| compound | symmetry | system | theory | remark | result | experiment |
|---|---|---|---|---|---|---|
| rock-salt zirconium carbide | - | - | DFT (LDA) | - | density of states N(E) averaged over approximately E_F ± 0.2 eV 0.156 states/eV per atom; average Fermi velocity 5.567 10⁵ m/s | - |
| MgCu5 | Cmmm, #65 | - | DFT (LDA) | - | density of states N(E) averaged over approximately E_F ± 0.2 eV 0.301 states/eV per atom | - |
| Fe6ZnGe | P4/mmm | - | r2SCAN+rVV10 | - | density of states N(E) averaged over approximately E_F ± 0.2 eV 0.377 states/eV per atom; spin polarization near E_F -46.39 %; largest local magnetic moment (spin contribution) 2.677 μB | - |
| cobalt monoboride | Pnma, #62 | biaxial ε_∥ = -1.5%, (010) plane | BLYP | - | density of states N(E) averaged over approximately E_F ± 0.2 eV 0.261 states/eV per atom; strain energy 4.975 meV per atom; mean in-plane stress (negative in compression) -6.615 GPa | - |
| SrAu4Sb | F-43m, #216 | - | LDA (VWN) | - | density of states N(E) averaged over approximately E_F ± 0.2 eV 0.341 states/eV per atom | - |
| ScNi5 | F-43m, #216 | biaxial ε_∥ = -0.8%, (111) plane | rSCAN | - | density of states N(E) averaged over approximately E_F ± 0.2 eV 1.296 states/eV per atom | - |
| Ti2S3Te | P3m1, #156 | - | DFT (LDA) | - | density of states N(E) averaged over approximately E_F ± 0.2 eV 0.450 states/eV per atom | - |
| Ag3CuPd2Sn2 | Amm2, #38 | - | rev-vdW-DF2 | - | density of states N(E) averaged over approximately E_F ± 0.2 eV 0.359 states/eV per atom | - |
| YNi3Si2 | Cmmm, #65 | - | DFT-PBEsol | - | density of states N(E) averaged over approximately E_F ± 0.2 eV 0.597 states/eV per atom; Voigt–Reuss–Hill shear modulus 88.04 GPa; Young's modulus (Voigt–Reuss–Hill average) 225.0 GPa; Drude plasma energy ħω_p averaged over directions 4.851 eV; direction-averaged ρλ 9.905 10⁻¹⁶ Ω m²; polycrystalline Poisson's ratio ν (Hill average) 0.278 | - |
| Y2NiZn | P4/mmm | - | DFT-PBEsol | - | density of states N(E) averaged over approximately E_F ± 0.2 eV 0.634 states/eV per atom; Voigt–Reuss–Hill shear modulus 36.05 GPa; Young's modulus (Voigt–Reuss–Hill average) 93.87 GPa; elastic constant C11 130.9 GPa; elastic constant C12 55.69 GPa; elastic constant C13 55.43 GPa | - |
| Sr2Ni2Si5Ge | Amm2 | at 6 GPa | vdW-DF-cx | - | density of states N(E) averaged over approximately E_F ± 0.2 eV 0.296 states/eV per atom | - |
| FePd2Cu | P4/mmm, #123 | +0.75% uniaxial strain parallel to [001] | DFT-HSE06 | doubtful: the cells may be in different spin or electronic states, so their differences needn't come from the stated change | density of states N(E) averaged over approximately E_F ± 0.2 eV 0.272 states/eV per atom; spin polarization near E_F -24.93 %; largest local magnetic moment (spin contribution) 3.551 μB; longitudinal stress in uniaxial tension (+) or compression (−) 0.213 GPa | - |
| Zr3AlC2N2 | P3m1, #156 | at the lattice parameters of Nb3AlC2N2 | DFT-r2SCAN | - | density of states N(E) averaged over approximately E_F ± 0.2 eV 0.429 states/eV per atom | - |
| MgHfPtZn | F-43m, #216 | biaxial ε_∥ = -0.75%, (001) plane | HSE12s | - | density of states N(E) averaged over approximately E_F ± 0.2 eV 0.371 states/eV per atom; average Fermi velocity 5.062 10⁵ m/s; strain energy 0.687 meV per atom; mean in-plane stress (negative in compression) -0.893 GPa | - |
| Sr2HfAlO6 | Fm-3m, #225 | - | DFT (LDA) | - | density of states N(E) averaged over approximately E_F ± 0.2 eV 0.451 states/eV per atom | - |
| fcc iridium | - | -1.5% uniaxial strain parallel to [111] | DFT-PBEsol | - | density of states N(E) averaged over approximately E_F ± 0.2 eV 0.902 states/eV per atom; average Fermi velocity 7.956 10⁵ m/s; Drude plasma energy ħω_p averaged over directions 10.77 eV; in-plane Drude plasma frequency 10.79 eV; Drude plasma frequency for light polarized along c 10.73 eV; direction-averaged ρλ 3.692 10⁻¹⁶ Ω m² | Ir (Fm-3m): product of resistivity and mean free path = 3.8 10⁻¹⁶ Ω m² (film, 295 K, by Fuchs' model, Fuchs-Sondheimer fit of resistivity against thickness) |